Calculated properties

DFT-PBE run on tetragonal ordered Cs0.6Na0.4Cl [P4/mmm] finished: mass per unit volume = 3.339 g cm⁻³, mean distance to the closest neighbouring atom = 3.374 Å, a-axis length = 3.925 Å, unit-cell edge length c = 20.08 Å, average Na-site bond length (8 nearest neighbors) = 3.274 Å
DFT-PBE run on HfTiSi4 [F222], at 7.5 GPa finished: electronic density of states near the Fermi level (within about 0.2 eV) = 0.338 states/eV per atom
DFT-PBEsol run on monoclinic GeAs2S2Te2 [Cm], under an applied pressure of 4 GPa finished: volume change = -10.53 %
DFT-PBE run on monoclinic Na2CO3 (sodium carbonate) [C2/m] finished: volume = 12 A^3/atom [experiment: volume = 11.39 Å³/atom (110 K, diffraction)]
DFT-PBEsol run on tetragonal ZrOS [P4/nmm], +3% uniaxial strain along [110] (remark: doubtful) finished: mean electronic dielectric constant ε_∞ = 10.50, n_avg (long-wavelength limit, mean over directions) = 3.240
DFT-r2SCAN run on trigonal ordered HfS0.5Se1.5 [P-3m1], P-3m1 site ordering, fraction of unlike pairs = 12% (remark: doubtful: it includes the strain energy of another functional's geometry) finished: energy relative to the P3m1 ordering = 2.457 meV/atom
PET-OMat-S+D3(BJ) (machine-learned potential) run on ZrS2 (zirconium disulfide), atomically thin sheet, strained -1.5% along both in-plane axes finished: total energy per atom referenced to zero strain = 6.074 meV/atom, avg. in-plane σ_2D (tension > 0) = -1.794 N/m
HSE06@PBE run on beta-indium monoselenide, (0001) biaxial strain, ε_∥ = +1.5%, ε_⊥ = 0 finished: calculated minimum direct band gap = 0.749 eV [experiment: unstrained InSe (P63/mmc): band gap = 1.28 eV]
optB88-vdW run on monoclinic ordered WSe0.75Te1.25 [Pm], (001)-plane biaxial strain: +0.5% finished: electronic density of states near the Fermi level (within about 0.4 eV) = 0.265 states/eV per atom, total energy per atom referenced to zero strain = 0.739 meV/atom, mean biaxial stress (tension positive) = 0.863 GPa
DFT (LDA) run on monoclinic Pt3Se4Te2 [C2/m], under an applied pressure of 1.5 GPa (remark: doubtful) finished: electronic density of states near the Fermi level (within about 0.2 eV) = 0.310 states/eV per atom
DFT-PBEsol run on orthorhombic MnCoNi2 [Pmmm], -3% strain applied along the [100] axis finished: volume = 10 A^3/atom
DFT-PBEsol run on hexagonal LaIn2Bi2As [P-6m2], under an applied pressure of 1 GPa (remark: doubtful) finished: electronic density of states near the Fermi level (within about 0.2 eV) = 0.141 states/eV per atom